First-principles data

Compound & Space group & Case & Theory & Remark & Result & expt. \\
\hline
Zn2CaP2 & P-3m1 & -3% [0001] uniaxial strain, lateral dimensions fixed & BLYP & - & m_h* (harmonic average over directions) 0.253 mₑ; strain-induced change in total energy 7.130 meV/atom; tension-positive uniaxial stress -3.727 GPa & - \\
CsNaS & P4/nmm & at 1.5 GPa & DFT-PBEsol & - & m_h* (harmonic average over directions) 1.201 mₑ & - \\
bismuth oxyselenide & I4/mmm & (001)-plane biaxial strain: +2.25% & DFT-PBE & doubtful: the gap is so narrow that the bands may be inverted & m_h* (harmonic average over directions) 0.506 mₑ & unstrained Bi2O2Se (I4/mmm): hole mass 0.3 m_e (single crystal, transverse, ARPES) \\
MgBeSe2 & P3m1 & - & LDA+SOC & - & m_h* (harmonic average over directions) 0.505 mₑ & - \\
ferroelectric sodium nitrite & - & - & DFT (LDA) & doubtful & m_h* (harmonic average over directions) 8.297 mₑ & - \\
α-germanium telluride & - & at p = 1.5 GPa & DFT-PBEsol & doubtful: the gap is so narrow that the bands may be inverted & m_h* (harmonic average over directions) 0.100 mₑ & GeTe (R3m): hole mass 0.3 m_e (2e+20 carriers per cm³, density-of-states) \\
Ga3AlP4 & P-43m & - & DFT-PBEsol & - & m_h* (harmonic average over directions) 0.244 mₑ & - \\
ordered Ga0.5Al0.5N & P3m1 & with the lattice vectors of InAlN2 & DFT-PBE & - & m_h* (harmonic average over directions) 0.468 mₑ & - \\
AlSb & F-43m & +1.8% shear strain between [001] and [110] & mBJ & - & m_h* (harmonic average over directions) 0.245 mₑ & unstrained AlSb (F-43m): hole mass 0.4 m_e (mean value) \\
ZnBeSe2 & R3m & (0001)-plane biaxial strain: +0.5% & DFT-r2SCAN & - & m_h* (harmonic average over directions) 0.365 mₑ; strain-induced change in total energy 0.400 meV/atom; average in-plane normal stress (+ tensile, − compressive) 0.754 GPa & - \\
sphalerite zinc selenide & - & +2% [001] uniaxial strain, lateral dimensions fixed & WC & - & m_h* (harmonic average over directions) 0.202 mₑ; strain-induced change in total energy 1.476 meV/atom; tension-positive uniaxial stress 1.703 GPa & unstrained ZnSe (F-43m): hole mass 0.6 m_e (density-of-states) \\
wurtzite BP & P63mc & at 8 GPa & PBE+D3 & - & m_h* (harmonic average over directions) 0.374 mₑ & - \\
zinc-blende indium phosphide & F-43m & +2.4% [110] uniaxial strain, lateral dimensions fixed & PBE+D3 & - & m_h* (harmonic average over directions) 0.105 mₑ & unstrained InP (sphalerite, F-43m): hole mass 0.4 m_e \\
antifluorite lithium selenide & - & at p = 1.5 GPa & DFT-PBE & - & m_h* (harmonic average over directions) 0.560 mₑ & - \\
B2NP & P-4m2 & (001)-plane biaxial strain: -0.5% & MS2 & - & m_h* (harmonic average over directions) 0.352 mₑ & - \\
Cu2SiO3 & Cmc21 & - & DFT-PBEsol & - & m_h* (harmonic average over directions) 1.759 mₑ; modulus of rigidity (Hill average) 18.53 GPa; Hill Young's modulus E_H 50.86 GPa; Poisson's ratio (Voigt–Reuss–Hill average) 0.372; polycrystalline longitudinal sound velocity 4.369 km s⁻¹ & - \\
rock-salt strontium sulfide & Fm-3m & (001)-plane biaxial strain: +3.6% & DFT-PBE & - & m_h* (harmonic average over directions) 0.543 mₑ & - \\
CdS & Cmc21 & - & PBE+D3 & - & m_h* (harmonic average over directions) 0.350 mₑ & CdS (wurtzite, P63mc): hole mass 0.8 m_e \\
defect chalcopyrite mercury gallium telluride & - & - & WC & - & m_h* (harmonic average over directions) 0.149 mₑ & - \\
B2AsN & P-4m2 & - & GFN1-xTB (tight binding) & - & m_h* (harmonic average over directions) 0.344 mₑ; mixing enthalpy with respect to F-43m BN and F-43m BAs 631.8 meV/atom & - \\
AlB2N3 & I-4m2 & (100)-plane biaxial strain: +1% & DFT (LDA) & doubtful & m_h* (harmonic average over directions) 0.808 mₑ & - \\
Al2HgS4 & I-4 & - & DFT-r2SCAN & doubtful & m_h* (harmonic average over directions) 2.292 mₑ & - \\
zinc-blende cadmium telluride & F-43m & - & DFT-PBEsol & - & m_h* (harmonic average over directions) 0.136 mₑ; modulus of rigidity (Hill average) 13.89 GPa; Hill Young's modulus E_H 37.48 GPa; c11 52.60 GPa; c12 35.92 GPa; c44 19.55 GPa & hole mass 0.72 mₑ (of the heavy hole), shear modulus 14.2 GPa, Young's modulus 35.9 GPa (ceramic, 298 K, hot pressed), C11 56.2 GPa (zinc blende, 77 K), C12 38.3 GPa (cubic, single crystal, 77 K, ultrasonic or resonance frequency), C44 20.4 GPa (cubic) \\
cristobalite-type boron arsenate & - & at p = 2.5 GPa & DFT-PBEsol & doubtful & m_h* (harmonic average over directions) 2.280 mₑ & - \\